Simulation summary

According to r2SCAN meta-GGA, Zn9Ge8Ta2O30 (No. 146) has a net moment of 0.00 μB/atom.
At the r2SCAN meta-GGA level, BaRuO3 (Pn-3) shows a net moment of 0.00 μB/atom. Measurements on BaRuO3 (3C cubic perovskite, Pm-3m) find a saturation moment per atom of 0.16 μB.
According to r2SCAN meta-GGA, Cr3C6Te4 (No. 164) (remark: the magnetic order is undecided) has a net moment of 0.77 μB/atom.
According to r2SCAN meta-GGA, Zr2MoBCN (No. 63) has a net moment of 0.00 μB/atom.